Simulation summary

As measured, MoB2 (P6/mmm) has a bulk modulus of 317 GPa (powder, synchrotron XRD in a diamond anvil cell to 32.1 GPa). We ran rev-vdW-DF2 on AlB2-type MoB₂ (fixed NbB₂ cell) and found that its B_0 is 242 GPa.

As measured, WSe2 (P63/mmc) has a bulk modulus of 72 GPa. We ran rev-vdW-DF2 on 3R-WSe2 (R3m) and found that its B_0 is 50 GPa.

Experiment gives MgTiO3 (R-3) a bulk modulus of 161 GPa (single crystal, high-pressure single-crystal X-ray diffraction). When geikielite (MgTiO₃) (R3̄) (under 2.5 GPa pressure) is calculated with PET-OMAD-S (machine-learned potential), the B_0 is 180 GPa.

We ran DFT (PBEsol) on Li2AlGaTe4 (I-4) and found that its B_0 is 30 GPa.

As measured, TaP (I41md) has a bulk modulus of 225 GPa (synchrotron XRD in a diamond anvil cell). We ran DFT (PBEsol) on tetragonal TaP (I4₁md) and found that its B_0 is 220 GPa.

When cubic WNbMo₂ (Fm3̄m) is calculated with r2SCAN meta-GGA, the B_0 is 260 GPa.

We ran r2SCAN meta-GGA on cubic AgCuPt (F4̄3m) and found that its B_0 is 136 GPa.

We ran DFT (PBE) on rhombohedral Y₂LuB₆ (R3̄m) and found that its B_0 is 169 GPa.